Calculated properties

Fe2PtCo (space group Pmmm) was studied in PW91, where its magnetic moment per atom equals 1.82 μB/atom. Within rigid-ion Morse (force field), SrSnO3 (space group P4/mbm) (-2.25% biaxial strain in the (001) plane, other dimensions held) is found to have a strain-induced change in total energy of 14.96 meV/atom and an average in-plane stress (tensile positive) of -8.470 GPa. YAlGa2N4 (space group I-4) was studied in DFT (r2SCAN), where its theoretical density equals 5.121 g/cm^3, its average nearest-neighbor distance equals 1.970 Å, its lattice parameter a equals 4.692 Å, its c lattice constant equals 9.171 Å and its ⟨d⟩ from the Al site to its 4 NNs equals 1.916 Å. half-Heusler NbCoSn (ε_biax = +0.75% in the (001) plane) was studied in DFT (PBEsol) (remark: doubtful), where its ε_∞ (isotropic average) equals 24.20 and its directionally averaged long-wavelength refractive index equals 4.920. low cristobalite (SiO2) (at p = 5 GPa) was studied in DFT-LDA, where its calculated electronic band gap equals 5.56 eV. In the lab, SiO2 (quartz, P3121) at ambient pressure shows a band gap of 9.0 eV (approximate). WVO4 (space group Pmma) (+1% uniaxial strain along [100]) was studied in DFT (PBE), where its magnetic moment per atom equals 0.22 μB/atom. BaCaTi2O6 (space group P4/mmm) (ε_biax = -1.2% in the (110) plane) was studied in PET-OMat-S (machine-learned potential), where its strain-induced change in total energy equals 3.945 meV/atom and its average in-plane stress (tensile positive) equals -4.330 GPa. BeSiCO (space group Pm) was studied in MACE-MPA-0 (machine-learned potential), where its atomic volume equals 9.4 Å^3/atom. Within MACE-MPA-0+D3(BJ) (machine-learned potential), Y4As2O3 (space group P-6m2) (remark: without LO-TO splitting) is found to have an ω_max(Γ) of 495 cm-1. B1 PbSe was studied in DFT (PBEsol), where its atomic volume equals 28.3 Å^3/atom. When PbSe (Fm-3m) is measured, the volume is 28.67 Å³/atom (298 K, diffraction). MnCl2 (space group P-3m1) was studied in PBE+D2 (remark: not the ground state), where its atomic volume equals 22.7 Å^3/atom. Within MS2, Ag3Sn4 (space group Amm2) is found to have a density of states within about 0.2 eV of the Fermi energy of 0.358 states/eV per atom.